First-principles data

NiB in Cmcm; r2SCAN+rVV10; cell parameter a: 2.907 Å; cell length b: 7.299 Å; cell length c: 2.960 Å [experimental value: a = 2.93 Å (oC8, on the paper's own axes)]
Ca2MgSi2O7 in P-421m; DFT (r2SCAN); formation energy: -3.23 eV atom⁻¹ [experimental value: formation enthalpy -3877.2 kJ/mol (akermanite, 298 K)]
RhSi in P2₁/c; HSE06+D3; cell parameter a: 4.524 Å; cell length b: 4.522 Å; cell length c: 5.421 Å; β: 116.90 deg [experimental value: a = 4.588, b = 4.568, c = 5.535 Å (on the paper's own axes)]
huebnerite WMnO₄; r2SCAN0; spin contribution to the Mn magnetic moment: 4.23 μB [experimental value: ordered moment 4.42 μB (for Mn)]
ZnNa₂Ge₂S₆ in Cc, r2SCAN-optimized structure; PBE0; theoretical minimum vertical gap between the valence and conduction bands: 4.20 eV [experimental value: band gap 3.25 eV]
Cr₅Ge₃ in I4/mcm; optB88-vdW; average volume per atom: 12.9 Å^3/atom
Fe2BP3O12 in P63/m; revPBE (remark: in its own antiferromagnetic order); net magnetic moment μ: 0.00 μB per atom
lacunar spinel V₄GaSe₈ in F4̄3m; vdW-DF-cx; net magnetic moment μ: 0.38 μB per atom [experimental value: V4GaSe8 (rhombohedral distorted lacunar spinel, R3m): saturation moment per atom 0.06538 μB (1.8 K, SQUID magnetometry)]
Ag2MoO4 in Fd-3m; DFT-LDA; theoretical minimum vertical gap between the valence and conduction bands: 1.78 eV [experimental value: optical gap 3.38 eV (the highest of five samples, the lowest being 3.30 eV, at an unstated temperature, by diffuse reflectance, on a powder)]
ScF₃ in Pm3̄m; B3LYP; single-crystal elastic constant C33: 245 GPa; single-crystal elastic constant C44: 19.7 GPa; single-crystal elastic constant C66: 19.7 GPa
corundum-type Ti₂O₃ in R3̄c; vdW-DF2; average volume per atom: 11.0 Å^3/atom [experimental value: volume 10.44 Å³/atom (diffraction)]
full-Heusler SnMnNi₂; r2SCAN0; formation energy: -0.23 eV atom⁻¹ [experimental value: formation enthalpy -118.8 kJ/mol, or -0.3078 eV/atom (298 K, direct reaction calorimetry)]
SrMn2As2 in P-3m1; r2SCAN+rVV10; cell parameter a: 4.271 Å; cell length c: 7.240 Å [experimental value: a = 4.296, c = 7.3 Å (trigonal CaAl2Si2-type, 300 K, hexagonal setting, powder XRD Rietveld)]
NdScO3 in Pnma; HSEsol; average volume per atom: 12.6 Å^3/atom [experimental value: volume 12.91 Å³/atom (diffraction)]
Ru₄CeP₁₂ in Im3̄; rev-vdW-DF2; spin contribution to the Ce magnetic moment: 0.00 μB
wolframite-type WZnO₄; revPBE+D3 (remark: of the electrons alone, at long wavelengths); refr. index: 2.29; birefringence magnitude: 0.168 [experimental value: refractive index 2.19 (single crystal, at 633 nm)]